PtNiAl3 (space group P3m1) / DFT (PBE) / formation energy -0.79 eV per atom
Ga3As2Sb (space group Imm2) / DFT (PBE) (remark: doubtful: it includes the strain energy of another functional's geometry) / formation energy -0.26 eV per atom
AuCuSnBi (space group Pmm2) / vdW-DF / formation energy 0.10 eV per atom
PdInSn2 (space group P-3m1) / PET-OMat-S (machine-learned potential) / formation energy -0.26 eV per atom
Cu2GaAlO4 (space group P-3m1) / DFT-LDA / formation energy -1.93 eV per atom
HfZrSn2S8 (space group Pm), sheet, 1 layer / rev-vdW-DF2 (remark: doubtful: it includes the strain energy of another functional's geometry) / formation energy -0.97 eV per atom
As2Sb2SeTe5 (space group Pm) / PBEsol+D3(BJ) / formation energy -0.07 eV per atom
2H-tin disulfide, 2D sheet, 1L / r2SCAN+rVV10 / formation energy -0.54 eV per atom
InGa2Al2As5 (space group I-4m2) / PET-OMAD-S (machine-learned potential) / formation energy -0.32 eV per atom
HfZr2N3 (space group I4/mmm) / DFT-LDA (remark: doubtful: it includes the strain energy of another functional's geometry) / formation energy -2.16 eV per atom
WCrSi4 (space group C2/m) / SevenNet-l3i5 (machine-learned potential) / formation energy -0.34 eV per atom
AuBiTe4 (space group P2/m) / PET-MAD-S 1.6 (machine-learned potential) / formation energy -0.14 eV per atom
GaSc2AlO6 (space group R3) / SevenNet-0 (machine-learned potential) / formation energy -2.98 eV per atom
PbSiAs2 (space group R3m), 2D sheet, 1L / r2SCAN+D3(BJ) (remark: doubtful: it includes the strain energy of another functional's geometry) / formation energy 0.10 eV per atom
zircon-type hafnium silicate / DFT (PBE) / formation energy -3.20 eV per atom [observed: formation enthalpy -2050 kJ/mol, or -3.542 eV/atom (powder, 298 K, drop solution calorimetry)]
Sn3Ge7 (space group Cm) / AM05 (remark: doubtful: it includes the strain energy of another functional's geometry) / formation energy 0.06 eV per atom